When a neutral Si vacancy (site 2 of 4) in Sn2Si4C5Ge (Pm) (24-atom cell) is calculated with GGA-PBE, the largest displacement magnitude among host-lattice atoms is 0.411 Å.
When a neutral P vacancy (next to 2 Al and 2 Ga) in AlGa2P3 (I-4m2) (30-atom cell) is calculated with r2SCAN meta-GGA, the calculated largest gap near EF is 0.998 eV and the calculated ε(lowest unoccupied) − ε(highest occupied) is 0.000 eV.
We ran PET-MAD-S 1.6 (machine-learned potential) on InAlSbAs (P3m1) and found that its ΔHf is -0.34 eV per atom.
When C substituting for N (site 4 of 4) in Ga2AlN2P (P3m1) (1 in 12) is calculated with PBE+D3(BJ) (remark: doubtful: it includes the strain energy of another functional's geometry), the substitution energy is 1.12 eV.
When PbS0.5Se0.5 (alloy, Fm-3m) is measured, the band gap is 0.33 eV (300 K). When ordered PbS0.5Se0.5 (No. 10) is calculated with DFT-LDA, the calculated bandgap is 0.19 eV.
We ran DFT-LDA on TaSiAs (No. 129) and found that its electronic DOS in a window of about ±0.4 eV centered on the Fermi energy is 0.241 states/eV per atom.
We ran r2SCAN+rVV10 on a two-dimensional (2D) nanosheet of α-SnO (2 layers) and found that its energy of cleavage is 0.52 J/m^2.
When GaBSb2 (R3m) is calculated with GGA-PBEsol, the mean atomic volume is 22.9 Å3/atom.
When a neutral Ge monovacancy in ordered Sn0.5Ge0.5S0.5Se0.5 (No. 160) (28-atom cell, from the pure elements) is calculated with LAK (remark: doubtful: it includes the strain energy of another functional's geometry), the energy of formation is -0.68 eV.
When ordered Si0.75Ge0.25(010) (No. 9) (13.4 Å film, hydrogen-capped) is calculated with revPBE (remark: doubtful: it includes the strain energy of another functional's geometry), the E_surf with the bulk solid and H2 molecules as reference states is 0.079 J/m^2.
When a two-dimensional (2D) nanosheet of orthorhombic CrI2 (1 layer) is calculated with r2SCAN+rVV10, the ionization potential is 4.86 eV.
When a sheet of TiSn2S6 (C2/m) (2 layers) is calculated with GGA-PBEsol, the ionization potential is 6.42 eV.